First-principles data

When SrZrO3 (Pnma) is measured, the volume is 13.79 Å³/atom (diffraction). rigid-ion Morse (force field) predicts that SrZrO3 (space group Cmcm) has an atomic volume of 14 Å³ per atom. DFT (PBEsol) gives VNbMoMn (space group P42/mmc) a density of electronic states g(E) within roughly 0.2 eV on either side of the Fermi level of 0.673 states/eV per atom. DFT (PBEsol) predicts that CaAuBi intermetallic (space group P6_3/mmc) (under an applied pressure of 2 GPa) has a theoretical bandgap energy of 0.0 eV. optB88-vdW predicts that rock-salt SiC (space group Fm-3m) (remark: doubtful: it includes the strain energy of another functional's geometry) has a relative energy E_rel (reference: R3m structure) of 826.1 meV atom⁻¹. AM05 gives the strontium lanthanum tungsten oxide Sr2LaWO6 (space group C2/m) (biaxial ε∥ = +1%, (001) plane) a theoretical bandgap energy of 0.0 eV. DFT (r2SCAN) predicts that the bismuth aluminum oxide BiAlO3 (space group R3m) has an atomic volume of 11 Å³ per atom. DFT (PBEsol) predicts that NiCo3 intermetallic (space group P4/mmm) (remark: doubtful) has a lattice parameter along the a axis of 2.877 Å and a unit-cell edge length c of 10.22 Å. MACE-MPA-0 (machine-learned potential) gives CoNi3SiGe (space group P3m1) an elastic constant C44 of 46.79 GPa, a νH of 0.389, a speed of sound (longitudinal, polycrystalline) of 5.481 km s⁻¹, a transverse sound velocity vt of the polycrystalline aggregate of 2.332 km s⁻¹ and a Debye temperature from elastic constants of 350.1 K. In the lab, unstrained Fe3Ga (Fm-3m) shows an ordered moment of 2.5 μB (for Fe). TM predicts that D019 Fe3Ga (space group P63/mmc) (-3% biaxial strain in the (0001) plane) has a density of electronic states g(E) within roughly 0.2 eV on either side of the Fermi level of 0.755 states/eV per atom, a spin polarization around the Fermi energy of 9.24 % and a maximum site-projected spin moment of 2.145 μ_B. hybrid DFT (HSE06) predicts that the lithium bismuth oxide LiBiO2 (space group P6_3/mmc) has a theoretical bandgap energy of 1.4 eV. DFT (PBEsol) gives anti-CdI2-type Ti2O (-3% uniaxial deformation along [1-100]) a density of electronic states g(E) within roughly 0.2 eV on either side of the Fermi level of 0.368 states/eV per atom, a mean Fermi velocity ⟨vF⟩ of 3.695 10⁵ m/s, a strain-induced change in total energy of 9.716 meV atom⁻¹ and a uniaxial stress σ (positive in tension) of -8.504 GPa. DFT (r2SCAN) predicts that the potassium silver hydride K3AgH4 (space group Imm2) has an atomic volume of 19 Å³ per atom. DFT (LDA) predicts that YAlO2S (space group P4mm) (-1.2% biaxial strain in the (001) plane) has an atomic volume of 14 Å³ per atom. PBEsol+DMFT predicts that Hf2Mn3Fe intermetallic (space group R-3m) has a max. long-lived d moment (PM state) of 0.782 μ_B, a maximum instantaneous local moment of a d shell of 2.159 μ_B and a quasiparticle mass enhancement 1/Z of 1.803. Experiment gives C10H6Se2 (P-1) at ambient pressure a volume of 12.25 Å³/atom (298 K, diffraction). r2SCAN+D3(BJ)-ATM predicts that C10H6Se2 (space group P-1) (at 0.5 GPa) has an atomic volume of 11 Å³ per atom. DFT (PBEsol) predicts that Co2Cu7Sn3 (space group P3m1) has an atomic volume of 13 Å³ per atom.